First-principles data

crystal; space group; case; functional; remark; result; measured
Ag4AlInGa2S8; No. 12; -; DFT-LDA; doubtful: it includes the strain energy of another functional's geometry; mixing enthalpy with respect to P-3m1 Ag2InGaS4 and P-3m1 Ag2AlGaS4 -0.485 meV per atom; -
Hf2CoNi3Si4; No. 115; -; r2SCAN meta-GGA; -; "electronic density of states near the Fermi level (within about 0.4 eV) 0.471 states/eV per atom; spin polarization near E_F 5.54 %; modulus of rigidity (Hill average) 93.72 GPa; VRH Young's modulus 241.2 GPa; C11 283.1 GPa; C12 114.5 GPa"; -
Mg3MnO4; I4/mmm; -; rigid-ion Morse (force field); not the ground state; volume per atom 9.9 Å^3/atom; -
A15 V3Ge; Pm-3n; Si substituting for V, 1 in 24; r2SCAN meta-GGA; -; "cell length a 4.735 Å; average of the 14 shortest interatomic distances from the doping site 2.779 Å; lattice volume change on a per-atom basis -0.050 %"; -
Bi2Ge3O9; No. 176; -; MACE-MPA-0+D3(BJ) (machine-learned potential); -; E_f -1.74 eV per atom; -
KP2BiS6; No. 4; Br_S (site 2 of 6), 1 in 24; r2SCAN+rVV10; doubtful: it includes the strain energy of another functional's geometry; ΔE_sub 0.83 eV; -
Ti2SnN; P63/mmc; (11-20) surface, 6.3 Å film; HSE06 hybrid DFT; doubtful: it includes the strain energy of another functional's geometry; surface energy γ 1.58 J/m2; -
CoPtAl2; No. 4; -; PET-OMat-S (machine-learned potential); -; E_f -0.73 eV per atom; -
spinel Mg2VO4; -; -; DFT (PBEsol); -; E_f -2.58 eV per atom; -
fluorite cerium(IV) oxide; -; Nb_Ce, 1 in 8; r2SCAN meta-GGA; -; "net spin magnetisation per cell 1.001 Bohr magnetons; largest local spin magnetic moment μ_spin 0.166 Bohr magnetons"; -
Ti2Ni; No. 227; -; r2SCAN+rVV10; -; E_f -0.29 eV per atom; formation enthalpy -20 kcal/mol (298 K)
Ti2ZnO; No. 63; (001) surface, 6.2 Å film; PBEsol+DMFT; -; computed energy gap 0.00 eV; -
HfSiC2; No. 115; V_Hf (q = 0), 32-atom cell, from the pure elements; r2SCAN meta-GGA; -; formation energy 4.67 eV; -
InGaS3; No. 36; -; PBEsol+D3(BJ); -; hole conductivity effective mass (directional harmonic mean) 0.775 m0; -
VW2GeSi5; No. 42; (100) surface, 6.8 Å film; HSE06 hybrid DFT; -; magnetization M 0.24 μB/atom; -
Sc3PtZn3Si2; No. 157; -; DFT-LDA; -; electronic density of states near the Fermi level (within about 0.4 eV) 0.417 states/eV per atom; -
hexagonal Y3Ge5; No. 190; -; N12; -; electronic density of states near the Fermi level (within about 0.4 eV) 0.327 states/eV per atom; -
YWO4; No. 15; (010) surface, 16.4 Å film; r2SCAN meta-GGA; -; surface energy γ 0.84 J/m2; -
FrKI2; No. 166; -; r2SCAN meta-GGA; -; E_f -1.82 eV per atom; -
Sr3Zr2RuO9; No. 123; Y_Sr (site 1 of 2), 1 in 6; r2SCAN meta-GGA; -; "electronic density of states near the Fermi level (within about 0.4 eV) 0.121 states/eV per atom; spin polarization near E_F -82.56 %; largest local spin magnetic moment μ_spin 1.016 Bohr magnetons"; -
Ga3B5N7As; No. 160; -; rVV10; -; electronic density of states near the Fermi level (within about 0.4 eV) 0.070 states/eV per atom; -
Co5Se8; No. 216; (001) surface, 4.8 Å film; r2SCAN-L; -; electron work function 4.98 eV; -
Zr8C4O; No. 115; B_C (site 3 of 3), 1 in 8; DFT-LDA; -; electronic density of states near the Fermi level (within about 0.4 eV) 0.558 states/eV per atom; -
Sr2SnO4 (distrontium stannate); No. 138; Fe_Sn, 1 in 4; HSE06 hybrid DFT; -; "computed maximum bandgap in the neighbourhood of the Fermi energy 1.683 eV; computed energy gap between occupied and unoccupied states 1.683 eV; net spin magnetisation per cell 4 Bohr magnetons; largest local spin magnetic moment μ_spin 3.465 Bohr magnetons"; undoped Sr2SnO4 (Cmce): optical gap 4.6 eV (roughly, at an unstated temperature, by optical absorption)